Computed values

Formula	Theory	Result	experiment
tetragonal TiAl(110)/rhombohedral KLuS₂(0001) interface	r2SCAN+rVV10	minimum distance across the interface d_min 3.57 angstrom; interface dipole 2.33 eV	-
P63/mmc Hf(0001) on Fm-3m Au(111), fit 2	r2SCAN+rVV10	ideal work of separation (W_sep) 3.98 J m⁻²; minimum distance across the interface d_min 2.67 angstrom; V_CPD -0.709 eV	-
MgZnO (Mg fraction 0.25)/ZnO heterojunction, (101̄0) orientation, at the in-plane lattice constant of ZnO	HSE06 + SOC	CBO (second layer − the first layer) -0.316 eV; calculated energy gap of the first layer 3.02 eV; calculated energy gap of the second layer 2.47 eV	-
orthorhombic BTO	r²SCAN	V/N 13.0 A^3/atom	volume = 12.87 Å³/atom (diffraction)